First-principles data

Task: estimate the MS1 result for Hf3S (#167) (with the lattice vectors of Ti3S).
Answer: D(E) averaged from about 0.2 eV below to about 0.2 eV above E_F 0.469 states/eV per atom

Task: estimate the MS0 result for SrCuPb (#109) (with the lattice vectors of SrCuGe).
Answer: D(E) averaged from about 0.2 eV below to about 0.2 eV above E_F 0.406 states/eV per atom

Task: estimate the WC+SOC result for LaLuS2 (#166).
Answer: D(E) averaged from about 0.2 eV below to about 0.2 eV above E_F 0.463 states/eV per atom and mean Fermi velocity ⟨v_F⟩ 6.045 10⁵ m/s

Q: What does WC give for MgYZnGa (#216) (with the lattice vectors of MgYAuGa)?
A: The D(E) averaged from about 0.2 eV below to about 0.2 eV above E_F is 0.240 states/eV per atom and the mean Fermi velocity ⟨v_F⟩ is 5.340 10⁵ m/s.

Task: estimate the rMS-RPBEl result for Hf2ZrGa3 (#65) (under biaxial strain of +2.25% in the (001) plane).
Answer: D(E) averaged from about 0.2 eV below to about 0.2 eV above E_F 0.722 states/eV per atom, strain energy 12.33 meV per atom and ⟨σ_∥⟩ (tension positive) 4.553 GPa

Q: What does LDA give for Rh5Pb3 (#65)?
A: The D(E) averaged from about 0.2 eV below to about 0.2 eV above E_F is 0.635 states/eV per atom.

Q: What does r2SCAN give for Ru2Cu2Zn3Cd (Fmmm) (+1% biaxial strain in the (001) plane)?
A: The D(E) averaged from about 0.2 eV below to about 0.2 eV above E_F is 0.393 states/eV per atom, the strain energy is 2.311 meV per atom and the ⟨σ_∥⟩ (tension positive) is 2.537 GPa.

Q: What does r²SCAN+SOC give for AgSn2Sb (#160)?
A: The D(E) averaged from about 0.2 eV below to about 0.2 eV above E_F is 0.479 states/eV per atom and the mean Fermi velocity ⟨v_F⟩ is 8.553 10⁵ m/s.

Task: estimate the r2SCAN result for TaB2 (Pmmn).
Answer: D(E) averaged from about 0.2 eV below to about 0.2 eV above E_F 0.445 states/eV per atom, Voigt–Reuss–Hill shear modulus 166.9 GPa, isotropic Young's modulus in the Voigt–Reuss–Hill (VRH) scheme 411.5 GPa, VRH Poisson's ratio 0.233, aggregate compressional wave velocity V_P 6.693 km s⁻¹ and transverse sound velocity v_t of the polycrystalline aggregate 3.949 km s⁻¹
Experimentally, TaB2 (P6/mmm) has a shear modulus of 228 GPa (powder) and a Young's modulus of 550 GPa.

Q: What does HSE12s give for rock-salt TaC (Fm-3m) (+1.5% shear strain between [001] and [110])?
A: The D(E) averaged from about 0.2 eV below to about 0.2 eV above E_F is 0.256 states/eV per atom, the mean Fermi velocity ⟨v_F⟩ is 11.69 10⁵ m/s, the strain energy is 1.666 meV per atom and the shearing stress (τ) is 3.310 GPa.

Q: What does LDA give for Sc2ZnIn (#123) (under +6.75% shear between [100] and [001])?
A: The D(E) averaged from about 0.2 eV below to about 0.2 eV above E_F is 0.780 states/eV per atom, the mean Fermi velocity ⟨v_F⟩ is 2.645 10⁵ m/s, the strain energy is 21.55 meV per atom and the shearing stress (τ) is 5.308 GPa.

Task: estimate the WC result for RbMoTeO6 (#149) ([0001] axis strained uniaxially by -1%).
Answer: D(E) averaged from about 0.2 eV below to about 0.2 eV above E_F 0.207 states/eV per atom

Q: What does LDA (VWN) give for RhCuAs (F-43m)?
A: The D(E) averaged from about 0.2 eV below to about 0.2 eV above E_F is 0.645 states/eV per atom and the mean Fermi velocity ⟨v_F⟩ is 6.013 10⁵ m/s.

Task: estimate the r2SCAN result for MgTiGa2 (#123) (with the lattice vectors of MgZrGa2).
Answer: D(E) averaged from about 0.2 eV below to about 0.2 eV above E_F 0.398 states/eV per atom, mean Fermi velocity ⟨v_F⟩ 5.219 10⁵ m/s, intraband plasma frequency ω_p (isotropic average) 4.593 eV, ħω_p,ab 4.420 eV, c-axis unscreened plasma energy 4.920 eV and (ρλ)_avg over directions 15.71 10⁻¹⁶ Ω m²

Task: estimate the r2SCAN result for TaTi3CN3 (#99).
Answer: D(E) averaged from about 0.2 eV below to about 0.2 eV above E_F 0.391 states/eV per atom

Q: What does LDA give for AgCuAl4 (#123)?
A: The D(E) averaged from about 0.2 eV below to about 0.2 eV above E_F is 0.255 states/eV per atom.

Task: estimate the HSE06 result for YZn2AlSi (#44).
Answer: D(E) averaged from about 0.2 eV below to about 0.2 eV above E_F 0.255 states/eV per atom

Task: estimate the rVV10 result for VSn2S3Se3 (#146) (under biaxial strain of +2.4% in the (0001) plane).
Answer: D(E) averaged from about 0.2 eV below to about 0.2 eV above E_F 0.327 states/eV per atom, strain energy 9.085 meV per atom and ⟨σ_∥⟩ (tension positive) 2.462 GPa

Task: estimate the LDA result for LaIrZn (P-6m2) (+1.6% uniaxial strain along [1-100]).
Answer: D(E) averaged from about 0.2 eV below to about 0.2 eV above E_F 0.463 states/eV per atom, mean Fermi velocity ⟨v_F⟩ 4.192 10⁵ m/s, strain energy 0.129 meV per atom and tension-positive uniaxial stress -0.069 GPa

Task: estimate the LDA result for Mg2CoZn2Ag (#12).
Answer: D(E) averaged from about 0.2 eV below to about 0.2 eV above E_F 0.440 states/eV per atom

Task: estimate the r2SCAN result for ZrSi7 (#225) (with the lattice vectors of ZrAl7) (remark: doubtful).
Answer: D(E) averaged from about 0.2 eV below to about 0.2 eV above E_F 0.408 states/eV per atom

Q: What does r²SCAN+rVV10 give for Hf3ZrCN2 (#107)?
A: The D(E) averaged from about 0.2 eV below to about 0.2 eV above E_F is 0.466 states/eV per atom.

Q: What does PBEsol give for Ca2PdCuP2 (#187)?
A: The D(E) averaged from about 0.2 eV below to about 0.2 eV above E_F is 0.230 states/eV per atom, the Voigt–Reuss–Hill shear modulus is 40.80 GPa, the isotropic Young's modulus in the Voigt–Reuss–Hill (VRH) scheme is 105.5 GPa, the C11 is 178.9 GPa, the C12 is 102.5 GPa and the C13 is 37.79 GPa.

Q: What does HSE06 give for NbIr (P4/mmm) (-1% uniaxial strain along [100])?
A: The D(E) averaged from about 0.2 eV below to about 0.2 eV above E_F is 0.664 states/eV per atom and the mean Fermi velocity ⟨v_F⟩ is 7.401 10⁵ m/s.